Simulation summary

WS2 (space group P63/mmc), -3% biaxial strain in the (0001) plane, other dimensions held
functional: r²SCAN
calculated band-gap energy: 0.99 eV
lab value: unstrained WS2 (P63/mmc): band gap 1.49 eV (scanning tunnelling spectroscopy)

CaPbTi2O5Te (space group Amm2)
functional: HSEsol
calculated band-gap energy: 0.59 eV

osbornite (titanium(III) nitride), +2% biaxial strain in the (001) plane
functional: SCAN
calculated band-gap energy: 0.00 eV
lab value: unstrained TiN (rock-salt (B1), Fm-3m): band gap 0 eV (a metal, no gap)

monoclinic FeTi₄S₈ (space group C2/m), at 2.5 GPa
functional: PBEsol
calculated band-gap energy: 0.00 eV

γ-indium(II) selenide (space group R3m), +1% uniaxial strain along [0001]
functional: PBE0@PBE
calculated band-gap energy: 1.21 eV
lab value: unstrained InSe (γ, R3m): band gap 1.25 eV (single crystal, 298 K, PL peak energy, exfoliated multilayer flake about 20 nm thick, photoluminescence)

trigonal lithium metathioborate (space group P3m1), -1% uniaxial strain along [0001]
functional: HSE06@PBE
remark: doubtful: the k-points may have missed a band edge, or a crossing of bands
calculated band-gap energy: 1.73 eV

WZr3S2Se6 (space group P3m1), on the lattice of WMo3S2Se6
functional: HSEsol
calculated band-gap energy: 0.00 eV

W3MoSe12 (space group P4), at 2 GPa
functional: LDA
calculated band-gap energy: 0.22 eV

kesterite-type copper zinc tin selenide, -2.25% biaxial strain in the (001) plane, other dimensions held
functional: PBEsol
calculated band-gap energy: 0.00 eV
lab value: unstrained Cu2ZnSnSe4 (I-4): band gap 1.0 eV

monoclinic SnGaInMgN₄ (space group Pm)
functional: GW (G0W0@PBE)
calculated band-gap energy: 1.18 eV

monoclinic KNaH₂O₂ (space group Pm)
functional: PBE+D4
calculated band-gap energy: 2.94 eV

tetragonal perovskite lead(II) titanate, +2.4% biaxial strain in the (100) plane
functional: GLLB-SC
calculated band-gap energy: 3.51 eV

trigonal antimony sesquioxide (space group P3̄m1)
functional: HSE06@PBE
calculated band-gap energy: 1.23 eV
lab value: Sb2O3 (phase not stated): band gap 4.2 eV

LaSnAlTiO6 (space group F-43m), -1.2% uniaxial strain along [001]
functional: PBE
calculated band-gap energy: 1.90 eV

spinel zinc thiochromite
functional: PBE0
calculated band-gap energy: 2.38 eV

tetragonal AlGaSb₂ (space group P4̄m2), at 1 GPa
functional: HSE06@PBE
calculated band-gap energy: 0.93 eV

cubic HfZrSr₂O₆ (space group Fm3̄m)
functional: HSE06@PBE
calculated band-gap energy: 5.37 eV

γ-Si3N4 (space group Fd-3m)
functional: GFN1-xTB (tight binding)
calculated band-gap energy: 4.55 eV
lab value: band gap 4.8 eV (c (cubic))

rhombohedral AlInSb₂ (space group R3m), +1.5% biaxial strain in the (0001) plane
functional: HSE06@PBE
calculated band-gap energy: 0.93 eV

tetragonal NiCuSrAs₂ (space group I4̄m2), -1.5% uniaxial strain along [100]
functional: LDA
calculated band-gap energy: 0.00 eV

rhombohedral In₂NP (space group R3m), -1% biaxial strain in the (0001) plane
functional: WC
calculated band-gap energy: 0.00 eV

trigonal AlGaN₂ (space group P3m1), P3m1 order with 12% unlike pairs
functional: HSE06@PBE
calculated band-gap energy: 3.54 eV

tetragonal Si₅C₄Ge (space group I4̄), -0.5% biaxial strain in the (001) plane
functional: HSE06@PBE
calculated band-gap energy: 1.60 eV

hexagonal Mo₃MnP₄ (space group P6̄m2)
functional: revPBE
calculated band-gap energy: 0.00 eV